Computed values

crystal  space group  system  measured  functional  result
MnFeNi  #156  -  -  GGA-PBEsol  a-axis lattice constant 2.427 Å; unit-cell parameter c 5.983 Å; crystallographic density Dx 9.220 g/cm^3; ⟨dNN⟩ 2.369 Å
Co2PtNiSi4  #6  under biaxial strain of -2% in the (001) plane  -  GGA-PBEsol  a-axis lattice constant 5.040 Å; cell parameter along the b axis 3.261 Å; unit-cell parameter c 5.902 Å; crystallographic density Dx 8.286 g/cm^3; ⟨dNN⟩ 2.265 Å; minimum first-shell distance around Co 2.211 Å
BiCuSeO  P4/nmm  -  a = 3.929, c = 8.929 Å (powder XRD), density 8.9 g/cm³ (298 K, theoretical density from unit cell)  GGA-PBE  a-axis lattice constant 3.949 Å; unit-cell parameter c 9.081 Å; crystallographic density Dx 8.617 g/cm^3; ⟨dNN⟩ 2.437 Å; minimum first-shell distance around Se 2.525 Å; largest Se–ligand distance in the first coordination shell 2.525 Å
Eu4Ir7Rh3B4  #166  -  -  PBE+U  a-axis lattice constant 5.571 Å; unit-cell parameter c 31.64 Å
orthorhombic tridymite (silica)  #20  -  a = 5.034, b = 8.755, c = 8.212 Å (diffraction, on the paper's own axes), density 2.26 g/cm³ (α-tridymite)  GGA-PBEsol  a-axis lattice constant 5.001 Å; cell parameter along the b axis 8.879 Å; unit-cell parameter c 8.312 Å; crystallographic density Dx 2.163 g/cm^3; ⟨dNN⟩ 1.615 Å; minimum first-shell distance around Si 1.610 Å
lanthanum lutetium oxide  #156  under biaxial strain of +1.5% in the (0001) plane  -  GGA-PBE  a-axis lattice constant 3.842 Å; unit-cell parameter c 17.62 Å; crystallographic density Dx 8.001 g/cm^3; ⟨dNN⟩ 2.336 Å; minimum first-shell distance around O 2.168 Å; largest O–ligand distance in the first coordination shell 3.140 Å
Na6SbBi  #187  uniaxially strained by -0.5% along [1-100]  -  GGA-PBE  a-axis lattice constant 5.407 Å; unit-cell parameter c 9.652 Å; crystallographic density Dx 3.173 g/cm^3; ⟨dNN⟩ 3.153 Å; minimum first-shell distance around Na 3.122 Å; largest Na–ligand distance in the first coordination shell 3.541 Å
V6Mn2Co4C  #227  -  -  GGA-PBE  a-axis lattice constant 10.64 Å
ZrSnS4  -  sheet  -  r²SCAN  a-axis lattice constant 3.669 Å; cell parameter along the b axis 6.441 Å; ⟨dNN⟩ 2.560 Å; vertical distance between the top and bottom atoms 2.906 Å; minimum first-shell distance around S 2.558 Å; largest S–ligand distance in the first coordination shell 2.624 Å
ordered K0.5Li0.5Ta0.5Nb0.5O3  #146  -  -  GGA-PBEsol  a-axis lattice constant 5.528 Å; unit-cell parameter c 13.90 Å; crystallographic density Dx 5.631 g/cm^3; ⟨dNN⟩ 2.004 Å
ordered AlTa0.5Nb0.5O4  #8  -  -  GGA-PBE  a-axis lattice constant 12.27 Å; cell parameter along the b axis 3.805 Å; unit-cell parameter c 6.525 Å; crystallographic density Dx 5.219 g/cm^3; ⟨dNN⟩ 1.877 Å; lattice angle β of the conventional cell 107.7 deg
GeSe  -  sheet  -  GGA-PBEsol  a-axis lattice constant 3.940 Å; cell parameter along the b axis 4.050 Å; ⟨dNN⟩ 2.506 Å; vertical distance between the top and bottom atoms 2.655 Å